Calculations on boron arsenide (P3m1, #156) with rev-vdW-DF2 yield an electron effective mass of 0.33 mₑ.

Calculations on the (010) face of WNb (Cmmm, #65) (t_film = 18.2 Å) with r2SCAN yield a calculated bandgap energy of 0.0 eV.

With LDA, we obtain for a sheet of PbBr2 (Cmce) (3 layers) a cleavage energy Ecl of 0.1 J/m2.

With r2SCAN, we obtain for the neutral Te vacancy (site 3 of 3) in Sn4Ge2Se3Te3 (P3m1, #156) (vs. pure elements, 36 atoms/cell) a ΔEf of 2.2 eV.

Calculations on the (001) face of tetragonal gamma-lithium aluminate (t_film = 4.7 Å) with PBEsol yield a calculated bandgap energy of 3.5 eV.

With PBE, we obtain for rock-salt SnTe (Fm-3m) a volume of 33 Å^3/atom. In the lab, it shows a volume of 31.11 Å³/atom (diffraction).

Calculations on a freestanding sheet of Zr8N8Cl6IBr with HSE06@PBE (remark: doubtful) yield an IP of 7.2 eV.

Calculations on the neutral Se vacancy (site 2 of 4) in Pb2SnSe3 (P2/m, #10) (vs. pure elements, 24 atoms/cell) with rSCAN (remark: doubtful: it includes the strain energy of another functional's geometry) yield a ΔEf of 2.2 eV.

With LDA, we obtain for the (110) face of NaScHgCd (P4mm, #99) (t_film = 9.8 Å) (remark: doubtful) a DOS within ~0.2 eV of EF of 0.933 states/eV per atom.

Calculations on ZrCl4 (P2/c) with PBE+D3(BJ) yield a volumetric mass density of 2.809 g/cc, an a of 6.323 angstrom, a cell parameter along the b axis of 7.407 angstrom, a c-axis lattice parameter of 6.208 angstrom, an angle β between the conventional lattice vectors a and c of 108.6 ° and an average distance from Zr to its 6 nearest neighbors of 2.501 angstrom. As measured, ZrCl4 (P2/c) has a density of 2.8 g/cm³ (298 K) and a = 6.361, b = 7.407, c = 6.256 Å (X-ray diffraction, on the paper's own axes).

With r2SCAN, we obtain for a neutral H interstitial in L12 CoNi3 (Pm-3m, #221) (32-atom supercell, Ni-rich conditions) a ΔEf of 0.2 eV.

Calculations on a freestanding sheet of Hf3S2Se2Te2 (C2/m, #12) (2-layer-thick film) with rev-vdW-DF2 yield a DOS within ~0.2 eV of EF of 0.170 states/eV per atom.

Calculations on the (001) face of orthorhombic molybdenum digermanide (t_film = 17.1 Å) with PBEsol yield a surface energy of 2.4 J/m2.

With LDA, we obtain for a freestanding sheet of SnBiSbTe4 (R3m, #160) (2-layer-thick film) a cleavage energy Ecl of 0.3 J/m2.

Calculations on the (11-20) face of TiSi3C4 (P3m1, #156) (t_film = 4.7 Å) with PBE yield a mean nearest-neighbor separation of 1.849 angstrom, a vertical distance between the film's topmost and bottommost nuclei of 3.386 angstrom and a min. internuclear distance of 1.784 angstrom.

With PBE0@PBE, we obtain for a sheet of 10H-PbI2 (P3m1) (2 layers) an IP of 7.1 eV.